[RPBE] CsCl-type InY (110) (remark: on (110), next to In and Y): barrier to splitting gaseous N2 in RPBE = 0.71 eV, barrier to splitting adsorbed N2 in RPBE = 1.22 eV, transition-state energy for splitting N2 in RPBE = 0.711 eV
[r²SCAN+rVV10] wurtzite ZnO (P63mc): volume = 11.8 Å³ per atom [measured: volume 11.80 Å³/atom (diffraction)]
[r²SCAN+U] triclinic Mn₁₆BiSi₁₅O₄₈ (P1, #1) (remark: the magnetic order is undecided): largest atomic moment = 4.24 μB, magnetisation = 0.01 T, lead of parallel spins over the best other order = -9 meV per magnetic atom
[r2SCAN meta-GGA] orthorhombic Mn₂LaRa₃O₈ (Amm2, #38): shear modulus = 44 GPa, Young's modulus = 114 GPa